Ti<sub>2</sub>Pd<sub>9</sub>Sb in P4/mmm | r2SCAN meta-GGA | enthalpy of formation -0.56 eV atom⁻¹
1T'-MoTe<sub>2</sub> | r2SCAN+rVV10 | enthalpy of formation -0.29 eV atom⁻¹ [measured: formation enthalpy -84 kJ/mol (powder, 298.15 K, quoted from O'Hare and Hope)]
Zn<sub>5</sub>SeS<sub>4</sub> in I-4m2 | r2SCAN meta-GGA | enthalpy of formation -0.95 eV atom⁻¹
Y15VSe16S16 in P1 | r2SCAN meta-GGA | enthalpy of formation -1.88 eV atom⁻¹
Ra<sub>3</sub>Te<sub>2</sub>O<sub>9</sub> in P6<sub>3</sub>/mmc | r2SCAN meta-GGA | enthalpy of formation -2.12 eV atom⁻¹
TaNb<sub>7</sub> in I4/mmm | r2SCAN meta-GGA | enthalpy of formation 0.00 eV atom⁻¹
ferropseudobrookite (FeTi<sub>2</sub>O<sub>5</sub>) | r2SCAN meta-GGA | enthalpy of formation -2.84 eV atom⁻¹
Sr<sub>3</sub>Sc<sub>4</sub>O<sub>9</sub> in R3 | DFT (PBEsol) | enthalpy of formation -3.33 eV atom⁻¹
CsTmHgS3 in Cmcm | r2SCAN+rVV10 | enthalpy of formation -1.53 eV atom⁻¹
NaAg<sub>4</sub>F<sub>5</sub> in I4/mmm | r2SCAN+rVV10 | enthalpy of formation -1.50 eV atom⁻¹
La3Ni2Ga3 in C2/m | r2SCAN meta-GGA | enthalpy of formation -0.59 eV atom⁻¹
Ba<sub>3</sub>B<sub>6</sub>O<sub>11</sub>F<sub>2</sub> in P2<sub>1</sub> | r2SCAN+rVV10 | enthalpy of formation -3.09 eV atom⁻¹